We ran Boltzmann equation in the hybrid HSE06 on Y2HgO4 (space group P-3m1) (temperature: 300) and found that its average lattice thermal conductivity at 300 K from the Boltzmann transport equation (HSE06) is 5.76 W/(m·K), its HSE06 Boltzmann-transport lattice thermal conductivity κ_l along the poorest-conducting direction at 300 K is 5.64 W/(m·K), its anisotropy factor κ_lat(max)/κ_lat(min) at T = 300 K from the BTE with the HSE06 hybrid functional is 1.06, its average phonon broadening relative to mode frequency at 300 K from the BTE with the HSE06 hybrid functional is 2.42 % and its relative coherence contribution to the lattice thermal conductivity at 300 K (BTE, HSE06) is 2.97 %.
When defect chalcopyrite ZnGa2Te4 (space group I-4) (temperature: 300) is calculated with Boltzmann equation in the hybrid HSE06, the average lattice thermal conductivity at 300 K from the Boltzmann transport equation (HSE06) is 5.25 W/(m·K), the HSE06 Boltzmann-transport lattice thermal conductivity κ_l along the poorest-conducting direction at 300 K is 4.88 W/(m·K), the anisotropy factor κ_lat(max)/κ_lat(min) at T = 300 K from the BTE with the HSE06 hybrid functional is 1.23, the average phonon broadening relative to mode frequency at 300 K from the BTE with the HSE06 hybrid functional is 0.84 % and the relative coherence contribution to the lattice thermal conductivity at 300 K (BTE, HSE06) is 0.77 %.
When SrSnGeO5 (space group C2/c) (temperature: 300) is calculated with Boltzmann equation in the hybrid HSE06, the average lattice thermal conductivity at 300 K from the Boltzmann transport equation (HSE06) is 4.16 W/(m·K), the HSE06 lattice thermal conductivity along the least conductive direction at 300 K is 3.24 W/(m·K), the anisotropy factor κ_lat(max)/κ_lat(min) at T = 300 K from the BTE with the HSE06 hybrid functional is 1.70, the average phonon broadening relative to mode frequency at 300 K from the BTE with the HSE06 hybrid functional is 2.23 % and the relative coherence contribution to the lattice thermal conductivity at 300 K (BTE, HSE06) is 10.19 %.
As measured, Mg2SiO4 (forsterite, Pnma) has a thermal conductivity of 3.3 W/(m K) (ceramic). When Mg2SiO4 (space group Fd-3m) (temperature: 300) is calculated with Boltzmann equation in the hybrid HSE06, the average lattice thermal conductivity at 300 K from the Boltzmann transport equation (HSE06) is 30.25 W/(m·K), the HSE06 Boltzmann-transport lattice thermal conductivity κ_l along the poorest-conducting direction at 300 K is 30.25 W/(m·K), the anisotropy factor κ_lat(max)/κ_lat(min) at T = 300 K from the BTE with the HSE06 hybrid functional is 1.00, the average phonon broadening relative to mode frequency at 300 K from the BTE with the HSE06 hybrid functional is 0.87 % and the relative coherence contribution to the lattice thermal conductivity at 300 K (BTE, HSE06) is 2.14 %.
We ran Boltzmann equation in the hybrid HSE06 on Sr6HfO8 (space group Fm-3m) (temperature: 300) and found that its average lattice thermal conductivity at 300 K from the Boltzmann transport equation (HSE06) is 4.51 W/(m·K), its HSE06 Boltzmann-transport lattice thermal conductivity κ_l along the poorest-conducting direction at 300 K is 4.51 W/(m·K), its anisotropy factor κ_lat(max)/κ_lat(min) at T = 300 K from the BTE with the HSE06 hybrid functional is 1.00, its average phonon broadening relative to mode frequency at 300 K from the BTE with the HSE06 hybrid functional is 2.79 % and its relative coherence contribution to the lattice thermal conductivity at 300 K (BTE, HSE06) is 7.36 %.
We ran Boltzmann equation in the hybrid HSE06 on Hg3BeSe4 (space group I-42m) (temperature: 300) and found that its average lattice thermal conductivity at 300 K from the Boltzmann transport equation (HSE06) is 1.03 W/(m·K), its HSE06 Boltzmann-transport lattice thermal conductivity κ_l along the poorest-conducting direction at 300 K is 0.98 W/(m·K), its anisotropy factor κ_lat(max)/κ_lat(min) at T = 300 K from the BTE with the HSE06 hybrid functional is 1.07, its average phonon broadening relative to mode frequency at 300 K from the BTE with the HSE06 hybrid functional is 5.79 % and its relative coherence contribution to the lattice thermal conductivity at 300 K (BTE, HSE06) is 10.94 %.
In experiments on SnS2 (P-3m1), the thermal conductivity is 3.45 W/(m K) (nanostructure, 16 nm, in the basal plane, 295 K, microfabricated thermoelectric measurement platform). We ran Boltzmann equation in the hybrid HSE06+D3 on 2H-SnS2 (temperature: 300) and found that its average lattice thermal conductivity at 300 K from the Boltzmann transport equation (HSE06) is 12.06 W/(m·K), its HSE06 Boltzmann-transport lattice thermal conductivity κ_l along the poorest-conducting direction at 300 K is 3.243 W/(m·K), its anisotropy factor κ_lat(max)/κ_lat(min) at T = 300 K from the BTE with the HSE06 hybrid functional is 5.08, its average phonon broadening relative to mode frequency at 300 K from the BTE with the HSE06 hybrid functional is 1.86 % and its relative coherence contribution to the lattice thermal conductivity at 300 K (BTE, HSE06) is 0.85 %.
We ran Boltzmann equation in the hybrid HSE06 on SrLaZnRuO6 (space group P21) (temperature: 300) (remark: without scattering by spins) and found that its average lattice thermal conductivity at 300 K from the Boltzmann transport equation (HSE06) is 3.03 W/(m·K), its HSE06 Boltzmann-transport lattice thermal conductivity κ_l along the poorest-conducting direction at 300 K is 2.76 W/(m·K) and its anisotropy factor κ_lat(max)/κ_lat(min) at T = 300 K from the BTE with the HSE06 hybrid functional is 1.15.
When Zn2Ga2O5 (space group R3m) (temperature: 300) is calculated with Boltzmann equation in the hybrid HSE06, the average lattice thermal conductivity at 300 K from the Boltzmann transport equation (HSE06) is 9.51 W/(m·K), the HSE06 Boltzmann-transport lattice thermal conductivity κ_l along the poorest-conducting direction at 300 K is 8.54 W/(m·K), the anisotropy factor κ_lat(max)/κ_lat(min) at T = 300 K from the BTE with the HSE06 hybrid functional is 1.17, the average phonon broadening relative to mode frequency at 300 K from the BTE with the HSE06 hybrid functional is 3.42 % and the relative coherence contribution to the lattice thermal conductivity at 300 K (BTE, HSE06) is 4.73 %.
We ran Boltzmann equation in the hybrid HSE06 on Ba2MgH6 (space group P-3m1) (temperature: 300) and found that its average lattice thermal conductivity at 300 K from the Boltzmann transport equation (HSE06) is 4.93 W/(m·K), its HSE06 Boltzmann-transport lattice thermal conductivity κ_l along the poorest-conducting direction at 300 K is 4.59 W/(m·K), its anisotropy factor κ_lat(max)/κ_lat(min) at T = 300 K from the BTE with the HSE06 hybrid functional is 1.22, its average phonon broadening relative to mode frequency at 300 K from the BTE with the HSE06 hybrid functional is 3.58 % and its relative coherence contribution to the lattice thermal conductivity at 300 K (BTE, HSE06) is 4.60 %.
We ran Boltzmann equation in the hybrid HSE06 on Ba3Co(CN)3 (space group P63/m) (temperature: 300) and found that its average lattice thermal conductivity at 300 K from the Boltzmann transport equation (HSE06) is 2.33 W/(m·K), its HSE06 Boltzmann-transport lattice thermal conductivity κ_l along the poorest-conducting direction at 300 K is 1.78 W/(m·K), its anisotropy factor κ_lat(max)/κ_lat(min) at T = 300 K from the BTE with the HSE06 hybrid functional is 1.92, its average phonon broadening relative to mode frequency at 300 K from the BTE with the HSE06 hybrid functional is 3.30 % and its relative coherence contribution to the lattice thermal conductivity at 300 K (BTE, HSE06) is 7.00 %.
When GaAlAsP (space group I212121) (temperature: 300) is calculated with Boltzmann equation in the hybrid HSE06, the average lattice thermal conductivity at 300 K from the Boltzmann transport equation (HSE06) is 31.58 W/(m·K), the HSE06 lattice thermal conductivity along the least conductive direction at 300 K is 29.78 W/(m·K), the κ_L,max/κ_L,min (HSE06, 300 K) is 1.11, the HSE06 average phonon linewidth-to-frequency ratio at 300 K is 0.5 % and the relative coherence contribution to the lattice thermal conductivity at 300 K (BTE, HSE06) is 0.23 %.
When Ni2GeO4 (space group Fd-3m) (temperature: 300) is calculated with Boltzmann equation in the hybrid HSE06 (remark: without scattering by spins), the average lattice thermal conductivity at 300 K from the Boltzmann transport equation (HSE06) is 34.67 W/(m·K), the HSE06 Boltzmann-transport lattice thermal conductivity κ_l along the poorest-conducting direction at 300 K is 34.67 W/(m·K) and the anisotropy factor κ_lat(max)/κ_lat(min) at T = 300 K from the BTE with the HSE06 hybrid functional is 1.00.
When Ti3Sn7O20 (space group Amm2) (temperature: 300) is calculated with Boltzmann equation in the hybrid HSE06, the average lattice thermal conductivity at 300 K from the Boltzmann transport equation (HSE06) is 6.67 W/(m·K), the HSE06 lattice thermal conductivity along the least conductive direction at 300 K is 5.94 W/(m·K), the anisotropy factor κ_lat(max)/κ_lat(min) at T = 300 K from the BTE with the HSE06 hybrid functional is 1.21, the average phonon broadening relative to mode frequency at 300 K from the BTE with the HSE06 hybrid functional is 3.25 % and the relative coherence contribution to the lattice thermal conductivity at 300 K (BTE, HSE06) is 14.28 %.
We ran Boltzmann equation in the hybrid HSE06 on ZnCrO4 (space group Cmcm) (temperature: 300) and found that its average lattice thermal conductivity at 300 K from the Boltzmann transport equation (HSE06) is 3.14 W/(m·K), its HSE06 Boltzmann-transport lattice thermal conductivity κ_l along the poorest-conducting direction at 300 K is 2.31 W/(m·K), its anisotropy factor κ_lat(max)/κ_lat(min) at T = 300 K from the BTE with the HSE06 hybrid functional is 1.86, its average phonon broadening relative to mode frequency at 300 K from the BTE with the HSE06 hybrid functional is 3.94 % and its relative coherence contribution to the lattice thermal conductivity at 300 K (BTE, HSE06) is 12.41 %.
When Cu2MgSiTe4 (space group I-42m) (temperature: 300) is calculated with Boltzmann equation in the hybrid HSE06, the average lattice thermal conductivity at 300 K from the Boltzmann transport equation (HSE06) is 5.46 W/(m·K), the HSE06 Boltzmann-transport lattice thermal conductivity κ_l along the poorest-conducting direction at 300 K is 4.82 W/(m·K), the anisotropy factor κ_lat(max)/κ_lat(min) at T = 300 K from the BTE with the HSE06 hybrid functional is 1.20, the average phonon broadening relative to mode frequency at 300 K from the BTE with the HSE06 hybrid functional is 1.27 % and the relative coherence contribution to the lattice thermal conductivity at 300 K (BTE, HSE06) is 1.40 %.
Experimentally, ZnCO3 (R-3c) has a thermal conductivity of 3.47 W/(m K) (polycrystal, 308 K, Birch-type apparatus on machined disks). When smithsonite (ZnCO3) (space group R-3c) (temperature: 300) is calculated with Boltzmann equation in the hybrid HSE06, the average lattice thermal conductivity at 300 K from the Boltzmann transport equation (HSE06) is 4.24 W/(m·K), the HSE06 Boltzmann-transport lattice thermal conductivity κ_l along the poorest-conducting direction at 300 K is 4.19 W/(m·K), the anisotropy factor κ_lat(max)/κ_lat(min) at T = 300 K from the BTE with the HSE06 hybrid functional is 1.03, the average phonon broadening relative to mode frequency at 300 K from the BTE with the HSE06 hybrid functional is 2.74 % and the relative coherence contribution to the lattice thermal conductivity at 300 K (BTE, HSE06) is 8.34 %.
When In5As3S3 (space group Pmm2) (temperature: 300) is calculated with Boltzmann equation in the hybrid HSE06, the average lattice thermal conductivity at 300 K from the Boltzmann transport equation (HSE06) is 5.92 W/(m·K), the HSE06 Boltzmann-transport lattice thermal conductivity κ_l along the poorest-conducting direction at 300 K is 3.31 W/(m·K), the anisotropy factor κ_lat(max)/κ_lat(min) at T = 300 K from the BTE with the HSE06 hybrid functional is 2.62, the average phonon broadening relative to mode frequency at 300 K from the BTE with the HSE06 hybrid functional is 1.63 % and the relative coherence contribution to the lattice thermal conductivity at 300 K (BTE, HSE06) is 1.97 %.
We ran Boltzmann equation in the hybrid HSE06 on Cu2HgSiTe2Se2 (space group C2) (temperature: 300) and found that its average lattice thermal conductivity at 300 K from the Boltzmann transport equation (HSE06) is 1.58 W/(m·K), its HSE06 Boltzmann-transport lattice thermal conductivity κ_l along the poorest-conducting direction at 300 K is 1.32 W/(m·K), its anisotropy factor κ_lat(max)/κ_lat(min) at T = 300 K from the BTE with the HSE06 hybrid functional is 1.31, its average phonon broadening relative to mode frequency at 300 K from the BTE with the HSE06 hybrid functional is 3.40 % and its relative coherence contribution to the lattice thermal conductivity at 300 K (BTE, HSE06) is 5.45 %.
We ran Boltzmann equation in the hybrid HSE06 on Mg6Se5S (space group P31m) (temperature: 300) and found that its average lattice thermal conductivity at 300 K from the Boltzmann transport equation (HSE06) is 13.17 W/(m·K), its HSE06 Boltzmann-transport lattice thermal conductivity κ_l along the poorest-conducting direction at 300 K is 12.52 W/(m·K), its anisotropy factor κ_lat(max)/κ_lat(min) at T = 300 K from the BTE with the HSE06 hybrid functional is 1.16, its HSE06 average phonon linewidth-to-frequency ratio at 300 K is 0.9 % and its relative coherence contribution to the lattice thermal conductivity at 300 K (BTE, HSE06) is 1.21 %.
We ran Boltzmann equation in the hybrid HSE06+D3 on Sr2Bi2S5 (space group P-3m1) (temperature: 300) and found that its average lattice thermal conductivity at 300 K from the Boltzmann transport equation (HSE06) is 2.89 W/(m·K), its HSE06 Boltzmann-transport lattice thermal conductivity κ_l along the poorest-conducting direction at 300 K is 1.27 W/(m·K), its anisotropy factor κ_lat(max)/κ_lat(min) at T = 300 K from the BTE with the HSE06 hybrid functional is 2.93, its average phonon broadening relative to mode frequency at 300 K from the BTE with the HSE06 hybrid functional is 2.86 % and its relative coherence contribution to the lattice thermal conductivity at 300 K (BTE, HSE06) is 7.03 %.
When MgHg2Se3 (space group Imm2) (temperature: 300) is calculated with Boltzmann equation in the hybrid HSE06, the average lattice thermal conductivity at 300 K from the Boltzmann transport equation (HSE06) is 1.25 W/(m·K), the HSE06 Boltzmann-transport lattice thermal conductivity κ_l along the poorest-conducting direction at 300 K is 0.88 W/(m·K), the anisotropy factor κ_lat(max)/κ_lat(min) at T = 300 K from the BTE with the HSE06 hybrid functional is 1.80, the average phonon broadening relative to mode frequency at 300 K from the BTE with the HSE06 hybrid functional is 5.41 % and the relative coherence contribution to the lattice thermal conductivity at 300 K (BTE, HSE06) is 7.16 %.
When Lu2Sn2O7 (space group Fd-3m) (temperature: 300) is calculated with Boltzmann equation in the hybrid HSE06, the average lattice thermal conductivity at 300 K from the Boltzmann transport equation (HSE06) is 2.34 W/(m·K), the HSE06 Boltzmann-transport lattice thermal conductivity κ_l along the poorest-conducting direction at 300 K is 2.34 W/(m·K), the anisotropy factor κ_lat(max)/κ_lat(min) at T = 300 K from the BTE with the HSE06 hybrid functional is 1.00, the average phonon broadening relative to mode frequency at 300 K from the BTE with the HSE06 hybrid functional is 5.74 % and the relative coherence contribution to the lattice thermal conductivity at 300 K (BTE, HSE06) is 25.75 %.
We ran Boltzmann equation in the hybrid HSE06 on Cu2GeO3 (space group Cmc21) (temperature: 300) (remark: relaxed again to a b axis 7% longer than its try's) and found that its average lattice thermal conductivity at 300 K from the Boltzmann transport equation (HSE06) is 2.46 W/(m·K), its HSE06 Boltzmann-transport lattice thermal conductivity κ_l along the poorest-conducting direction at 300 K is 1.83 W/(m·K), its anisotropy factor κ_lat(max)/κ_lat(min) at T = 300 K from the BTE with the HSE06 hybrid functional is 1.78, its average phonon broadening relative to mode frequency at 300 K from the BTE with the HSE06 hybrid functional is 3.74 % and its relative coherence contribution to the lattice thermal conductivity at 300 K (BTE, HSE06) is 12.55 %.